[PBEsol] Al2PAs (R3m), (11-20) surface, 6.0 Å film: EA = 5.16 eV
[PBE+D3(BJ)] MgZnO2 (R3m), (11-20) surface, 9.7 Å film (remark: doubtful: it includes the strain energy of another functional's geometry): surface energy γ = 1.52 J/m2
[PBEsol] L12 Fe3Ni, (111) slab, 4.0 Å thick: workfunction = 4.96 eV
[PBEsol] ordered Hf0.5Ti0.5N (P4/mmm): V/N = 10.4 Å3/atom
[PBE] chromium phosphide (CrP) (P6_3/mmc), (11-20) slab, 7.6 Å thick (remark: doubtful: it includes the strain energy of another functional's geometry): surface energy γ = 1.97 J/m2
[PBEsol] TiMo3N4 (P-6m2), neutral V_Ti, 32 atoms per supercell, pure elements as reference: energy of formation = 3.66 eV
[r²SCAN] Al2In2AsSb3 (Amm2): ΔE_f = -0.29 eV atom⁻¹
[PBE] CsAlSO (Imma): K_0 = 53 GPa
[PBE] HfZrC2 (R-3m), (11-20) surface, 4.9 Å film: workfunction = 3.57 eV
[PBE] ordered In0.5Ga0.5Te (R-3m): mean density of states in a window of roughly ±0.4 eV centred on E_F = 0.430 states/eV per atom
[PBEsol] B2 CoAl (Pm-3m), (110) surface, 6.0 Å film: surface energy γ = 2.46 J/m2
[r²SCAN] zinc oxide (ZnO), (10-10) slab, 11.2 Å thick: EA = 4.73 eV; vs experiment: electron affinity 4.6 eV (single crystal, (10-10) face, sputtered and annealed, extrapolated to time zero after annealing, ARUPS)
[HSE06] RuGe (Pm-3m), (110) slab, 17.2 Å thick: workfunction = 5.01 eV
[r²SCAN] ZrCoBi (F-43m), neutral V_Zr, 24-atom supercell (remark: doubtful: the moment doesn't fit the electron count, so bands are partly filled on this k-mesh): total magnetic moment per cell = 2.486 Bohr magnetons, largest single-site spin moment (m_max) = 0.942 Bohr magnetons
[PBEsol] HfSnSi2O8 (I-4m2), Al_Si (site 2 of 2), 1 in every 6 substituted: length of lattice vector a = 6.562 Å, c-axis lattice parameter = 6.057 Å, average bond length at the dopant site (4 nearest neighbors) = 1.733 Å, relative change in volume per atom = 1.353 %
[PBEsol] marcasite chromium diantimonide, (001) slab, 4.7 Å thick: mean density of states in a window of roughly ±0.2 eV centred on E_F = 0.507 states/eV per atom, electron spin polarization in an energy window around E_F = 47.19 %, largest single-site spin moment (m_max) = 3.449 Bohr magnetons
[PET-OMAD-S (machine-learned potential)] AuCu3-type YIn3 (Pm-3m), (111) slab, 8.1 Å thick: surface energy γ = 0.80 J/m2
[PBEsol] Ti2NbN3 (P-3m1) (remark: without LO-TO splitting): top zone-centre optical mode = 599 cm⁻¹
[PBEsol] LaB6 (Pm-3m), neutral B interstitial, 28-atom cell, La-rich: energy of formation = 4.74 eV
[revPBE] zirconia (ZrO2) (Pca2_1): calculated minimum direct energy gap = 3.999 eV; vs experiment: ZrO2 (monoclinic, P21/c): smallest direct gap 5.3 eV (electron energy loss spectroscopy)
[rev-vdW-DF2] gamma-GaSe (R3m), sheet, 1 layer: electron band mass = 0.15 m_e
[PBE] ZnAlGaSe4 (I-4): ΔE_f = -0.74 eV atom⁻¹
[rev-vdW-DF2] alpha-tin selenide, two-dimensional structure, 3-layer stack (remark: doubtful): cleaving energy = 0.47 J/m2
[r²SCAN] bismuthinite (Bi2S3) (Pnma): V/N = 26.0 Å3/atom; vs experiment: volume 25.35 Å³/atom (diffraction)
[PBEsol] Ag2CdTiO4 (P-3m1), Ga_Ti, 1 in every 4 substituted: mean density of states in a window of roughly ±0.4 eV centred on E_F = 0.635 states/eV per atom
[PET-OMAD-S (machine-learned potential)] ordered Ga0.5Al0.5P (R3m): Hill shear modulus = 43.64 GPa, Hill-averaged Young's modulus = 110.9 GPa, elastic tensor component C11 = 147.7 GPa, elastic tensor component C12 = 51.48 GPa, elastic tensor component C13 = 42.41 GPa, elastic tensor component C33 = 156.8 GPa
[PET-OMat-S+D3(BJ) (machine-learned potential)] indium monosulfide (InS) (C2/m): V/N = 22.4 Å3/atom; vs experiment: InS (Pnnm): volume 23.29 Å³/atom (diffraction)
[PBE] HfTi2MoN4 (P3m1): length of lattice vector a = 2.971 Å, c-axis lattice parameter = 10.73 Å
[PBE+D4] AuCu2AsSe2S2 (Cmm2): V/N = 21.1 Å3/atom
[r²SCAN] AgTe3 (Im-3m): ΔE_f = 0.00 eV atom⁻¹
[PBEsol] rutile SnO2 (P42/mnm), (100) surface, 11.9 Å film: EA = 6.53 eV; vs experiment: SnO2 (P42/mnm): electron affinity 4.8 eV
[PET-OMAD-S (machine-learned potential)] Au2AgSn (Cmcm) (remark: without LO-TO splitting): top zone-centre optical mode = 155 cm⁻¹